{"compound": "half-Heusler LiCdP", "space_group": "F-43m", "system": "on the r2SCAN structure", "method": "r2SCANh", "calculated Eg^dir [eV]": 1.56, "expt.": "band gap 1.3 eV (half-Heusler)"}
{"compound": "MnSO4", "space_group": "Cmcm, No. 63", "method": "DFT (r2SCAN)", "cell volume per atom [Å³ per atom]": 12.1, "expt.": "volume 12.09 Å³/atom (diffraction)"}
{"compound": "In2Te3", "space_group": "Imm2, No. 44", "system": "using the r2SCAN-rVV10 relaxed structure", "method": "B3LYP", "calculated Eg^dir [eV]": 1.26, "expt.": "In2Te3 (F-43m): smallest direct gap 1.14 eV (298 K)"}
{"compound": "rutile ZnF2", "space_group": "P4_2/mnm, No. 136", "method": "MS2", "unit-cell edge length a [angstrom]": 4.700, "cell length c [angstrom]": 3.120, "expt.": "a = 4.703, c = 3.134 Å (rutile)"}
{"compound": "alpha-BiB3O6", "space_group": "C2, No. 5", "method": "revPBE", "remark": "it relaxed far from the starting structure", "high-frequency dielectric constant ε∞": 3.25, "expt.": "electronic permittivity 3.3 (monoclinic, single crystal, along c, 300 K, polarized IR reflectivity)"}
{"compound": "perovskite DyFeO3", "method": "r2SCAN+D3, with HSE06's ε∞", "low-frequency dielectric constant": 27.2, "expt.": "static permittivity 24.2 (along b, 2 K, LCR meter at 27 kHz)"}
{"compound": "hexagonal FeGe", "space_group": "P6/mmm", "method": "DFT (LDA)", "cell volume per atom [Å³ per atom]": 13.4, "expt.": "FeGe (P213): volume 12.89 Å³/atom (diffraction)"}
{"compound": "Li2B4O7", "space_group": "I4_1cd, No. 110", "method": "optB88-vdW", "second-order elastic constant C33 [GPa]": 46.6, "second-order elastic constant C44 [GPa]": 54.7, "second-order elastic constant C66 [GPa]": 53.9, "expt.": "C33 56.8 GPa (tetragonal (4mm), single crystal), C44 55 GPa (single crystal), C66 46.4 GPa (tetragonal)"}
{"compound": "double perovskite Ca3WO6", "method": "LAK", "calculated band-gap energy [eV]": 3.77, "expt.": "band gap 3.6 eV (powder, diffuse reflectance)"}
{"compound": "CuSiO3·H2O", "space_group": "R-3, No. 148", "method": "r2SCAN+rVV10", "spin moment at the Cu site [μ_B]": 0.70}
{"compound": "Ru2VGe", "space_group": "Fm-3m", "method": "HSE06+D3", "spin moment at the V site [μ_B]": 1.06}
{"compound": "matlockite-type SrClF", "method": "vdW-DF3-opt2", "E_form [eV/atom]": -3.50}
{"compound": "A15 Nb3Pb", "method": "DFT (r2SCAN)", "magnetization M [μB per atom]": 0.00}
{"compound": "La3Ni", "space_group": "Pnma", "method": "optB86b-vdW", "cell volume per atom [Å³ per atom]": 29.1}
{"compound": "Ca2Mg5Si8O22(OH)2", "space_group": "C2/m, No. 12", "method": "r2SCAN+rVV10", "unit-cell edge length a [angstrom]": 9.783, "b [angstrom]": 17.980, "cell length c [angstrom]": 5.265, "angle between the a and c axes [degrees]": 104.88}
{"compound": "double perovskite Ba2MgWO6", "method": "RPBE", "highest Γ phonon frequency (with NAC) [cm-1]": 760}
{"compound": "Pb7O4(BO3)Br3", "space_group": "C2/c, No. 15", "method": "vdW-DF-cx", "cell volume per atom [Å³ per atom]": 21.0, "expt.": "volume 21.17 Å³/atom (293 K, diffraction)"}
{"compound": "tetragonal KCuF3", "space_group": "I4/mcm, No. 140", "method": "PBE+D3", "remark": "the highest of several in any direction", "νLO(Γ) [cm-1]": 477}
{"compound": "NbMn2 Laves phase", "method": "PET-OMat (a learned potential that was trained on PBE), at its own relaxed structure and not DFT's", "E_form [eV/atom]": -0.14, "expt.": "formation enthalpy -45.04 kJ/mol (C14 Laves, MgZn2-type, 298 K, drop isoperibolic calorimetry in Ni bath)"}
{"compound": "Hf3Ge2", "space_group": "P4/mbm, No. 127", "method": "HSEsol", "unit-cell edge length a [angstrom]": 7.066, "cell length c [angstrom]": 3.684, "expt.": "a = 7.06, c = 3.72 Å (U3Si2 type)"}
{"compound": "Ag2In2GeSe6", "space_group": "Cc, No. 9", "method": "BLYP", "cell volume per atom [Å³ per atom]": 30.5, "expt.": "volume 25.76 Å³/atom (diffraction)"}
{"compound": "akimotoite (MgSiO3)", "space_group": "R-3", "method": "revPBE+D3", "bulk modulus [GPa]": 200, "expt.": "bulk modulus 212 GPa (ilmenite structure, 298 K, adiabatic)"}
{"compound": "Eu2ZnGe2OS6", "space_group": "P-42_1m, No. 113", "method": "vdW-DF3-opt2", "spin moment at the Eu site [μ_B]": 6.68}
{"compound": "monoclinic CrCl3", "system": "using the Hubbard-U-corrected r2SCAN-rVV10 structure", "method": "r2SCAN with its own U and V", "spin moment at the Cr site [μ_B]": 2.86, "expt.": "CrCl3 (hexagonal): ordered moment 2.7 μB (for Cr, neutron diffraction)"}